DFT results

formula  space group  system  functional  theoretical bandgap [eV]  experiment
In3GaAs4 (indium gallium arsenide)  I4/mmm  external pressure of 2 GPa  HSE06  0.00  In0.75Ga0.25As (alloy, F-43m) at ambient pressure: band gap = 0.57 eV (12 K, band-to-band photoluminescence peak)
CO2  Pbcn  at 4 GPa  DD-r²SCANH  11.64  -
AgHgS (silver mercury sulfide)  Ima2  -  HSE06+D3(BJ)  1.70  -
TiNbMo2O6 (titanium niobium molybdenum oxide)  R3  lattice fixed to that of TiVMo2O6  r2SCAN  0.00  -
Ca2CrI6 (calcium chromium iodide)  P-31m  external pressure of 1 GPa  MVS  0.00  -
CsRb3P2Br10  Pmm2  lattice fixed to that of CsRb3P2Cl10  BEEF-vdW  2.12  -
CdZn3S3Se  Cm  -  GW (G0W0 from HSE06)  3.12  -
AgMnInTe3  Cm  spins up-up-down  B3LYP  1.60  -
Fe5PtNi6 intermetallic  Immm  -  PBEsol+DMFT  0.00  -
Sr2CaPBi  P4/mmm  -  HSEsol  0.24  -
Ti2TaNbCo4Al4  Cm  (001) biaxial strain, ε = -1.5%  PBEsol  0.00  -
BaRh2O6 (barium rhodium oxide)  P-31m  -  SCAN  0.00  -
GaAlSTeSe  P1  (100) biaxial strain, ε = -1%  r2SCAN  2.37  -
EuHg intermetallic  Pm-3m  relaxed from the CsCl structure type  HSE06  0.00  -
CsBe4Sb3  P4/mmm  -  r²SCAN+D4  0.00  -
FeTaTe3 (iron tantalum telluride)  P2_1/m  non-spin-polarized  rev-vdW-DF2  0.00  -